DFT results

According to DFT (PBEsol), rhombohedral ZnInAsS (space group #160) (remark: without LO-TO splitting) has a top zone-centre optical mode of 277 cm⁻¹. According to DFT (r2SCAN), monoclinic Ag2B2SeTe3 (space group #5) (biaxially strained by -1.5% in the (001) plane) (remark: without LO-TO splitting) has a top zone-centre optical mode of 558 cm⁻¹. According to hybrid DFT (HSE06), orthorhombic SrCuO2 (pressurized to 7.5 GPa) (remark: without LO-TO splitting) has a top zone-centre optical mode of 608 cm⁻¹. Measurements on SrCuO2 (Cmcm) at ambient pressure find a highest zone-centre phonon of 580 cm⁻¹ (single crystal, polarized far-infrared reflectivity fit). At the PET-MAD-S 1.6+D3(BJ) (machine-learned potential) level, hexagonal KBeAs (space group #187) (remark: without LO-TO splitting) shows a top zone-centre optical mode of 549 cm⁻¹. According to TM, tetragonal HfTi2Ru (space group #123) has an electronic density of states near the Fermi level (within about 0.2 eV) of 1.059 states/eV per atom and a mean Fermi velocity ⟨vF⟩ of 3.055 10⁵ m/s. At the DFT (PBEsol) level, CuAu-ordered CuInS2 (space group P-4m2) (remark: without LO-TO splitting) shows a top zone-centre optical mode of 304 cm⁻¹. In experiments on CuInS2 (I-42d), the highest zone-centre phonon is 328 cm⁻¹ (infrared spectroscopy). At the DFT (PBEsol) level, tetragonal Pb5C4Ge (space group #82) shows a V/N of 21 Å³/atom. According to N12, rhombohedral CaRhF6 (space group #148) (remark: doubtful: it includes the strain energy of another functional's geometry) has a formation energy from the elements of -2.5 eV atom⁻¹.